Calculated properties

We ran LAK on Pb2SnLa6 (Amm2) and found that its density of states within about 0.2 eV of the Fermi level is 0.899 states/eV per atom.
When In2O3 (indium oxide) (Cmc21) (-1.5% biaxial strain parallel to (001)) is calculated with HSE06 hybrid DFT, the lattice constant a is 11.00 Å, the lattice constant b is 6.151 Å, the lattice constant c is 5.666 Å, the density is 4.808 g/cm³, the mean distance to the nearest neighbour is 1.998 Å and the shortest distance from O to its first shell of neighbours is 1.968 Å. As measured, unstrained In2O3 (bcc, Ia-3) has a density of 7.18 g/cm³.
When LiGe2 (R-3m) (ε_[0001] = +3%, uniaxial) is calculated with r2SCAN meta-GGA (remark: doubtful), the lattice constant c is 13.72 Å, the shortest distance from Li to its first shell of neighbours is 2.788 Å and the longest distance from Li to its first shell of neighbours is 2.883 Å.
We ran r2SCAN meta-GGA on Al4FeCo2 (I4mm) and found that its formation energy is -0.24 eV/atom.
When Ti4InN2S (P-6m2) is calculated with MVS, the density of states within about 0.2 eV of the Fermi level is 0.518 states/eV per atom.
When AlGa4Ir (I4/mcm) is calculated with HSE06 hybrid DFT, the elastic constant C33 is 271.1 GPa, the elastic constant C44 is 20.32 GPa, the Poisson's ratio (Hill average) is 0.331, the longitudinal speed of sound in a polycrystal is 4.484 km/s, the transverse speed of sound in a polycrystal is 2.254 km/s and the elastic Debye temperature is 294.5 K.
When NaAgTlPO4 (I-4) (on the lattice of KNaTlPO4) is calculated with DFT (PBEsol), the hole mass (harmonic mean over directions) is 2.161 m_e.
We ran mBJ on RbSeO2F (P21/m) (remark: doubtful) and found that its electron effective mass is 1.34 m_e.
When Pd12WMg3 (P4/mmm) (at p = 3 GPa) is calculated with DFT (PBEsol), the density of states within about 0.4 eV of the Fermi level is 0.714 states/eV per atom.
We ran r2SCAN meta-GGA on Sr2SnIrO6 (C2/m) and found that its density is 7.538 g/cm³, its mean distance to the nearest neighbour is 2.103 Å, its lattice constant a is 9.800 Å, its lattice constant b is 5.605 Å, its lattice constant c is 5.715 Å and its β of the conventional cell is 125.2 °.
When AlAsSSe3 (P1) (on the lattice of AlPSSe3) is calculated with DFT (PBEsol), the calculated band gap is 0.49 eV.
We ran DFT (PBEsol) on Mg3Au8 (C2/m) and found that its volume is 16.9 Å³/atom.
We ran DD-PBE0 on CO2 (carbon dioxide) (P21/c) and found that its calculated smallest direct gap is 9.859 eV.
When θ-CuAl2 (I4/mcm) is calculated with DFT (PBEsol), the elastic constant C33 is 194.9 GPa, the elastic constant C44 is 28.70 GPa, the Poisson's ratio (Hill average) is 0.324, the longitudinal speed of sound in a polycrystal is 6.091 km/s, the transverse speed of sound in a polycrystal is 3.110 km/s and the elastic Debye temperature is 425.6 K. Experimentally, it has a Poisson's ratio of 0.34 and a Debye temperature of 402 K (single crystal, from elastic constants, pulse-echo-overlap elastic constants at 4.2 K).
When CrTlIO6 (C2) (parallel spins) is calculated with DFT (PBEsol), the magnetic moment is 0.22 μB/atom.
When CdLi2STe (P3m1) is calculated with DFT (PBEsol), the hole mass (harmonic mean over directions) is 0.344 m_e.